[HSE06 hybrid DFT] 2H-gallium(III) antimonide: calculated band gap = 0.63 eV [experiment: GaSb (P63mc): band gap = 0.84 eV (nanostructure, monochromated valence EELS onset)]
[DFT (PBEsol)] Cd-Y-In compound Cd₃Y₂In₃ in #187: calculated band gap = 0.00 eV
[DFT (PBEsol)] cadmium tin chloride CdSnCl₄, two-dimensional structure: calculated band gap = 2.96 eV
[GLLB-SC] gallium aluminum nitride GaAl₂N₃ in #21, (100) biaxial strain, ε = +3%: calculated band gap = 4.66 eV [experiment: GaAl2N3 (alloy, P63mc): band gap = 4.87 eV (film, optical transmittance and reflectance)]
[r2SCAN meta-GGA] Ga₃As₃H₂, two-dimensional structure: calculated band gap = 1.15 eV
[GW (G0W0 from PBE)] tetragonal hafnium(IV) oxide, ε_[001] = -1%, uniaxial: calculated band gap = 6.03 eV [experiment: unstrained HfO2 (phase not stated): band gap = 5.8 eV (approximate value)]
[HSE06@PBE] Ca2Zn2S3Se in P3m1: calculated band gap = 2.48 eV
[HSE06 hybrid DFT] europium cerium oxide Eu₃CeO₄ in #38, at p = 15 GPa: calculated band gap = 0.00 eV
[r2SCAN+rVV10] GeF2 in P212121: calculated band gap = 4.39 eV
[PBEsol+D3(BJ)] Sn₃Ge₃N₈ in #146: calculated band gap = 0.43 eV
[DFT (PBE)] indium gallium nitride InGa₂N₃ in #8, (100) biaxial strain, ε = +1%: calculated band gap = 0.42 eV
[GW (G0W0 from PBE)] silicon(IV) oxide in #152, at p = 5 GPa: calculated band gap = 8.88 eV [experiment: SiO2 (quartz, P3121) at ambient pressure: band gap = 9.0 eV (approximate)]
[HSE06 hybrid DFT] PbSrTi2O6 in P4mm: calculated band gap = 3.27 eV [experiment: Pb0.5Sr0.5TiO3 (alloy): optical gap = 3.55 eV (film)]
[DFT (PBE)] hafnium zirconate in #4: calculated band gap = 4.09 eV
[PBE0@PBE] Cd₃Zn₃S₅Se in #8, (001) biaxial strain, ε = +0.5%: calculated band gap = 3.06 eV
[HSE06@PBE] CaH₂O₂, two-dimensional structure: calculated band gap = 5.37 eV
[PBE0@PBE] zinc mercury telluride Zn₄HgTe₅ in #44: calculated band gap = 1.99 eV
[GW (G0W0 from LDA)] tungsten molybdenum telluride WMoTe₄ in #187: calculated band gap = 1.08 eV
[DFT (PBE)] In₂AsP in #115, ε_[001] = +2%, uniaxial: calculated band gap = 0.00 eV
[DFT (PBEsol)] titanium indium phosphide TiInP₂ in #123: calculated band gap = 0.00 eV
[r2SCAN+D3(BJ)] Zn₃S₂Se in #186: calculated band gap = 2.19 eV
[r2SCAN meta-GGA] dilithium metasilicate in #36, ε_biax = -3.6% in the (001) plane, all other strains zero: calculated band gap = 6.52 eV
[GW (G0W0 from LDA)] WMoS4 in P-6m2, +1.5% biaxial strain in the (0001) plane: calculated band gap = 1.15 eV [experiment: unstrained WMoS4 (alloy, P63/mmc): band gap = 1.4 eV (photoluminescence at ambient conditions)]
[r2SCAN meta-GGA] Ga6PNAs3Sb in Cm: calculated band gap = 0.00 eV
[MS2] cesium thallium manganese chloride Cs₂TlMnCl₆ in #225: calculated band gap = 0.00 eV
[DFT (PBE)] Mo3FeN4 in P2/m, +3% uniaxial strain along [010]: calculated band gap = 0.00 eV
[DFT (PBEsol)] manganese iridium cobalt germanide Mn₂IrCoGe₂ in #187, ε_biax = +2% in the (0001) plane, all other strains zero: calculated band gap = 0.00 eV
[HSE06@PBE] germanous oxide, two-dimensional structure: calculated band gap = 3.78 eV
[DFT (PBEsol)] tantalum niobium nitride TaNb₃N₄ in #25, ε_biax = -1.5% in the (001) plane, all other strains zero: calculated band gap = 0.00 eV
[GW (G0W0 from PBEsol)] titanium platinum silicide TiPtSi in #216, (001) biaxial strain, ε = -0.8%: calculated band gap = 1.23 eV
[DFT (PBE)] strontium titanium niobium oxide Sr₂TiNbO₆ in #123, (001) biaxial strain, ε = +2.25%: calculated band gap = 0.00 eV
[DFT (PBE)] Hf₂CN in #8: calculated band gap = 0.00 eV